First-principles data

Task: estimate the r²SCAN, Reuss's bound at 300 K result for Na₅Ca₄(AsO₄)₄F (space group I4̄, no. 82).
Answer: r2SCAN Reuss-averaged bulk modulus at room temperature 65.4 GPa

Task: estimate the r²SCAN, Reuss's bound at 300 K result for V6SiC3 (space group P21/m).
Answer: r2SCAN Reuss-averaged bulk modulus at room temperature 234.1 GPa

Task: estimate the r²SCAN, Reuss's bound at 300 K result for Nd₄Zn₁₂PbSnGe₄ (space group Pmm2, no. 25).
Answer: r2SCAN Reuss-averaged bulk modulus at room temperature 73.0 GPa

Q: What does r²SCAN, Reuss's bound at 300 K give for BeB2O4 (space group Cc)?
A: The r2SCAN Reuss-averaged bulk modulus at room temperature is 240.1 GPa.

Task: estimate the r²SCAN+rVV10, Reuss's bound at 300 K result for NaC3 (space group P-3m1).
Answer: r2SCAN Reuss-averaged bulk modulus at room temperature 25.2 GPa

Task: estimate the r²SCAN, Reuss's bound at 300 K result for RbKLiFeF₆ (space group F4̄3m, no. 216).
Answer: r2SCAN Reuss-averaged bulk modulus at room temperature 42.9 GPa

Task: estimate the r²SCAN, Reuss's bound at 300 K result for PtHfO4 (space group Pmn21).
Answer: r2SCAN Reuss-averaged bulk modulus at room temperature 215.8 GPa

Q: What does r²SCAN, Reuss's bound at 300 K give for Mg₆GaO₈ (space group Fm3̄m, no. 225)?
A: The r2SCAN Reuss-averaged bulk modulus at room temperature is 138.6 GPa.

Q: What does r²SCAN, Reuss's bound at 300 K give for Ca2Pt3O8 (space group R-3m)?
A: The r2SCAN Reuss-averaged bulk modulus at room temperature is 125.9 GPa.

Q: What does r²SCAN, Reuss's bound at 300 K give for zincblende BeO?
A: The r2SCAN Reuss-averaged bulk modulus at room temperature is 214.8 GPa.
Experimentally, BeO (P63mc) has a bulk modulus of 224.4 GPa.

Q: What does r²SCAN, Reuss's bound at 300 K give for Cs₂KCrF₆ (space group Fm3̄m, no. 225)?
A: The r2SCAN Reuss-averaged bulk modulus at room temperature is 35.7 GPa.

Q: What does r²SCAN, Reuss's bound at 300 K give for ZnPtO₂ (space group P4₂/mmc, no. 131)?
A: The r2SCAN Reuss-averaged bulk modulus at room temperature is 174.9 GPa.